Calculated properties

According to DD-r2SCANH, neutral calcium on the tin site (CaSn) in rhombohedral CaSnN2 (calcium tin nitride) [R-3m, rhombohedral] (28-atom cell) (remark: doubtful: the moment doesn't fit the electron count, so bands are partly filled on this k-mesh) has a calculated largest E_g near the Fermi energy of 2.501 eV, a calculated E_LUMO − E_HOMO of 0.000 eV, a net spin magnetisation per cell of 1.75 μB and a largest local spin magnetic moment μ_spin of 0.189 μB. Experimentally, undoped CaSnN2 (R-3m) has a band gap of 2.3 eV (UV-vis diffuse reflectance).
According to HSE06, trigonal SnZnSSe [P3m1, trigonal] has a calculated bandgap of 1.46 eV.
According to r2SCAN+SOC, the rhombohedral La-Ag-Zn-Al compound La4AgZn2Al (10-10) surface [R-3m, rhombohedral] (4.6 Å film) has a workfunction of 2.77 eV.
According to r2SCAN+rVV10, a neutral Au-on-Pd antisite in CrPd2Au [P4/mmm] (32-atom cell, from the pure elements) has a defect formation enthalpy ΔH_f of 0.06 eV.
At the PBEsol+DMFT level, a sheet of NbV3Te8 [R-3m] (2 layers) shows a maximum long-time d-shell magnetic moment in the paramagnetic phase of 1.393 μB, a max. instantaneous d moment of 2.260 μB and a quasiparticle mass enhancement 1/Z of 2.595.
At the r2SCAN level, an yttrium substitutional on hafnium (YHf) in half-Heusler HfIrSb [F-43m, cubic] (1 in 16) shows an energy of substitution of 0.26 eV.
At the r2SCAN level, a neutral copper vacancy defect (VCu) in orthorhombic Au-Cu compound AuCu [Pmma, orthorhombic] (32-atom cell) shows a mean outward NN displacement Δr around the defect of -0.023 angstrom and a largest host-atom relaxation distance of 0.070 angstrom.
According to r2SCAN+D3(BJ), tetragonal Zr-Nb-Ag compound Zr2NbAg [P4/mmm, tetragonal] has an electronic density of states near the Fermi level (within about 0.2 eV) of 0.987 states/eV per atom and a mean magnitude of the group velocity on the Fermi surface of 3.530 10⁵ m/s.
At the PBEsol level, a molybdenum substitutional on tin (MoSn) in cadmium tin diphosphide chalcopyrite (1 in 8) (remark: doubtful: the moment doesn't fit the electron count, so bands are partly filled on this k-mesh) shows a net spin magnetisation per cell of 1.116 μB and a largest local spin magnetic moment μ_spin of 0.509 μB.
At the r2SCAN level, a (11-20)-oriented surface of rhombohedral CrTi2ZrN4 (chromium titanium zirconium nitride) [R3m, rhombohedral] (4.6 Å film) shows a calculated bandgap of 0.00 eV.
According to PBEsol, rhombohedral Sr-Zn compound SrZn3 [R-3m, rhombohedral] has an electronic density of states near the Fermi level (within about 0.2 eV) of 0.482 states/eV per atom, a mean magnitude of the group velocity on the Fermi surface of 6.671 10⁵ m/s, a G_VRH of 24.33 GPa, a Hill-averaged Young's modulus of 62.37 GPa, an elastic modulus C11 of 118.0 GPa and an elastic modulus C12 of 34.08 GPa.
At the HISS level, a (100)-oriented surface of tetragonal CaMnIrGe2 (calcium manganese iridium germanide) [I-4m2, tetragonal] (4.0 Å film) shows an electronic density of states near the Fermi level (within about 0.2 eV) of 0.455 states/eV per atom, a spin polarization near E_F of 17.74 % and a largest local spin magnetic moment μ_spin of 4.364 μB.
At the r2SCAN level, Ni substituting for Pd in HfPdSi [Pnma] (12.5% Ni) shows a unit cell dimension a of 6.557 angstrom, a cell parameter along the b axis of 3.850 angstrom, a c-axis length of 7.524 angstrom, a mean distance between the dopant and its 12 nearest neighbours of 2.776 angstrom and a ΔV_atom/V_atom of -1.196 %.
At the r2SCAN+D3(BJ) level, the (100) surface of Sc2In3 [P4/m] (17.7 Å film) shows a workfunction of 3.87 eV.
According to LDA, the orthorhombic Ti-Co-Cu compound Ti6CoCu5 (010) surface [Cmm2, orthorhombic] (12.9 Å film) has a workfunction of 4.45 eV.
At the r2SCAN level, a (11-20)-oriented surface of hexagonal TiBiSe2 (titanium bismuth selenide) [P-6m2, hexagonal] (5.2 Å film) shows a magnetic moment of 0.06 μ_B/atom.
According to r2SCAN, Te substituting for N in 3R beta-CuCNS [R3m] (1 in 13) has a unit cell dimension a of 3.793 angstrom, a c-axis length of 16.62 angstrom, an average nearest-neighbor distance at the doped site of 1.902 angstrom and a ΔV_atom/V_atom of 1.754 %.
According to GW (G0W0@r2SCAN), hexagonal LaBr3 [P63/m] has a calculated largest E_g near the Fermi energy of 5.918 eV and a calculated E_LUMO − E_HOMO of 5.918 eV. When it is measured, the band gap is 5.3 eV.
According to r2SCAN+rVV10, a (010)-oriented surface of orthorhombic RbTlAu2I4 (rubidium thallium gold iodide) [I222, orthorhombic] (8.5 Å film) has an electron affinity (EA) of 3.06 eV.
At the r2SCAN+D3(BJ) level, the (11-20) surface of InGa4NAs4 [R3m] (5.9 Å film) shows a calculated minimum direct energy gap of 0.870 eV.
According to BEEF-vdW, the (010) surface of Pb5SnTe6 [C2/m] (20.4 Å film) has a valence band maximum below the vacuum level of 4.70 eV.
According to optB88-vdW, triclinic Rb2Hg3Sn2S8 (rubidium mercury tin sulfide) [P-1, triclinic] has a formation enthalpy of -0.63 eV per atom.
At the MS-PBEl level, monoclinic Pd-Au-Sn compound Pd2AuSn4 [C2/m, monoclinic] shows an electronic density of states near the Fermi level (within about 0.4 eV) of 0.353 states/eV per atom.
At the r2SCAN+rVV10 level, hexagonal Fe6AlGe (iron aluminum germanide) [P-6m2, hexagonal] shows an electronic density of states near the Fermi level (within about 0.4 eV) of 0.572 states/eV per atom, a spin polarization near E_F of -36.03 % and a largest local spin magnetic moment μ_spin of 2.643 μB.
According to MS-PBEl, the hexagonal close-packed elemental tin (10-11) surface (10.2 Å film) has a workfunction of 4.11 eV. Experimentally, Sn (β (white), I41/amd) has a work function of 4.42 eV (photoelectric).
According to optB88-vdW, W7Mo [Im-3m] has an electronic density of states near the Fermi level (within about 0.4 eV) of 0.514 states/eV per atom.
At the HSE06 level, a (010)-oriented surface of monoclinic LiLa2NbO6 (lithium lanthanum niobium oxide) [P21/c, monoclinic] (5.8 Å film) shows a valence band maximum below the vacuum level of 6.09 eV.
According to AM05, a silicon substitutional on bismuth (SiBi) in rhombohedral KLi6BiO6 (potassium lithium bismuth oxide) [R-3m, rhombohedral] (1 in 4) (remark: doubtful: it includes the strain energy of another functional's geometry) has an energy of substitution of -2.84 eV.
According to r2SCAN, a free-standing 2D crystal of monoclinic Mg2MnCl6 (magnesium manganese chloride) [C2/m, monoclinic] (1 layer) has a magnetic moment of 0.56 μ_B/atom.
At the BEEF-vdW level, LaGa2SiGe [P3m1] (remark: doubtful: it includes the strain energy of another functional's geometry) shows an excess enthalpy over a mechanical mixture of P-3m1 LaGa2Ge2 and P-3m1 LaGa2Si2 of 0.667 meV atom⁻¹.
According to HSE06, S substituting for P in chalcopyrite ZnSnP2 [I-42d] (1 in 16) has a calculated largest E_g near the Fermi energy of 1.270 eV and a calculated E_LUMO − E_HOMO of 0.000 eV. Measurements on undoped ZnSnP2 (I-42d) find a band gap of 1.62 eV.
According to HSE06, orthorhombic Ba3O (barium oxide) [Cmme, orthorhombic] (remark: doubtful: it includes the strain energy of another functional's geometry) has a formation enthalpy of -1.31 eV per atom.